MgZnTe2 [Pna21] by PBEsol+D3(BJ) => mean atomic volume 30.2 Å³ per atom
YSr$_4$Se$_5$ [I4/m], neutral selenium vacancy (next to 4 Sr and 2 Y), 30-atom cell, from the pure elements by GGA-PBEsol => energy of formation 4.49 eV
β-Ge3N4 [P63/m] by LDA => calculated widest gap in the density of states around E$_F$ 2.252 eV, calculated electronic gap between occupied and empty levels 2.252 eV
Sn$_2$Ru$_2$Mg [P4/mbm], (100) facet, 11.2 Å film by optB88-vdW => electron work function 4.61 eV
ReRb$_2$Cl$_6$ [Fm$\bar{3}$m] by r2SCAN+D3(BJ) (remark: not the ground state) => highest spin moment of any atom 2.055 Bohr magnetons
MoW$_4$Ta$_3$ [R3], neutral tungsten-on-tantalum antisite defect, 32-atom cell, from the pure elements by r²SCAN => energy of formation 0.16 eV
IrRu$_4$ [R$\bar{3}$m], (10$\bar{1}$1) facet, 9.2 Å film by LDA => calculated E$_{gap}$ 0.00 eV
ScY$_4$SiTe$_5$ [C2/m] by r2SCAN+SOC => electronic DOS in a window of about ±0.4 eV centered on the Fermi energy 0.255 states/eV per atom
IrGe [Pnma] by HSE => calculated E$_{gap}$ 0.00 eV; vs expt.: band gap = 0 eV (a metal, no gap)
Lu$_3$Y$_2$LaN$_6$ [C2/m] by r²SCAN => hole conductivity effective mass (directional harmonic mean) 0.397 m_0, modulus of rigidity (Hill average) 120.6 GPa, VRH-averaged elastic modulus E 291.4 GPa, Poisson's ratio (Voigt–Reuss–Hill average) 0.208, longitudinal acoustic velocity (polycrystalline average) 6.119 km/s, polycrystalline shear wave velocity 3.714 km/s
NaKCsI$_3$ [C2/m] by r²SCAN => hole conductivity effective mass (directional harmonic mean) 1.289 m_0, mixing energy relative to CsK$_2$I$_3$ and CsNa$_2$I$_3$ in the P$\bar{3}$m1 structure 11.14 meV per atom
Ga$_2$MgGeN$_4$ [I$\bar{4}$2m], (100) facet, 9.2 Å film by r²SCAN => ionization potential (IP) 6.09 eV